fluorite EuF2 by PBEsol+U, on the crystal relaxed again in that, with a U of 8.8 eV on Eu → highest phonon at Γ with LO-TO splitting 348 cm⁻¹, LO phonon at Γ 348 cm⁻¹ [experiment: zone-centre LO phonon = 347 cm⁻¹ (fluorite, 298 K)]
Na6Si3OS8 (P21/c) by PBE0 → calculated band gap 5.3 eV [experiment: Na6Si3OS8 (monoclinic): band gap = 3.57 eV]
BaLa2ZnO5 (I4/mcm), at the r2SCAN+rVV10 geometry by r2SCAN → electronic permittivity 4.47
Ca2Mg5Si8O22(OH)2 (C2/m) by PBE (remark: of the electrons alone, at long wavelengths) → refractive index 1.66, birefringence 0.0376 [experiment: refractive index = 1.622 (tremolite, at 589 nm, single value for birefringent mineral), size of the birefringence = 0.027 (tremolite, at 589 nm, mean birefringence)]
C15 ScNi2 by MS2 → net magnetic moment 0.0 μB per atom
double perovskite Ba2MgWO6 (Fm-3m) by HSE06 → formation energy -2.8 eV per atom
NdB4 (P4/mbm) by r2SCANh → lattice constant a 7.230 Å, lattice constant c 4.117 Å [experiment: a = 7.219, c = 4.102 Å (tetragonal)]
YCd4O(BO3)3 (Cm), on the r2SCAN structure by r2SCANh → calculated least direct gap 3.67 eV
skutterudite LaOs4Sb12 by B3LYP → volume 25 Å³ per atom
LBO (LiB3O5) by PBE0 → volume 9 Å³ per atom [experiment: volume = 8.98 Å³/atom (123 K, diffraction)]
MgO (Fm-3m), on the r2SCAN structure by LC-ωPBE → calculated least direct gap 12.21 eV [experiment: band gap = 7.8 eV (rock-salt, approximate)]
orthorhombic Al2W3O12 by r2SCAN → isotropic shear modulus 42.3 GPa, isotropic Young's modulus 101 GPa, isotropic Poisson's ratio 0.190, elastic constant C11 87.8 GPa, elastic constant C12 16.3 GPa, elastic constant C13 12.0 GPa
LaCu2 (P6/mmm) by r2SCAN+rVV10 → volume 20 Å³ per atom [experiment: volume = 20.81 Å³/atom (diffraction)]
C15 ZrV2 (Fd-3m) by r2SCAN → formation energy 0.0 eV per atom
cubic perovskite KMnF3 by r2SCAN → calculated band gap 3.3 eV
Eu2ZnGe2OS6 (P-421m) by rev-vdW-DF2 (remark: in its own antiferromagnetic order) → net magnetic moment 0.0 μB per atom
CsMnBr3 (P63/mmc) by r2SCAN → cohesive energy 3.20 eV per atom
Ba2YInSe5 (Cmc21), at the r2SCAN+rVV10 geometry by r2SCAN0 → calculated band gap 3.0 eV [experiment: band gap = 2.31 eV (powder, diffuse reflectance)]
Y2C electride (R-3m) by PBE0 → calculated least direct gap 0.76 eV
CrAs (Pnma) by r2SCAN (remark: in its own antiferromagnetic order) → net magnetic moment 0.0 μB per atom [experiment: CrAs (zincblende, F-43m): saturation moment per atom = 1.5 μB (film, 300 K, epitaxial on GaAs(001), field in plane, SQUID magnetometry)]
CuN3 (I41/a) by LDA → electronic permittivity 8.85
LaIr3 (R-3m) by RPBE → lattice constant a 5.443 Å, lattice constant c 26.834 Å [experiment: a = 5.32, c = 26.34 Å (rhombohedral PuNi3 type, hexagonal setting, diffraction)]
GdPd3 (Pm-3m) by optB88-vdW → lattice constant a 4.139 Å [experiment: a = 4.092 Å (cubic AuCu3 type, 300 K, powder X-ray diffraction)]
T′-Nd2CuO4 by rVV10 → formation energy -2.8 eV per atom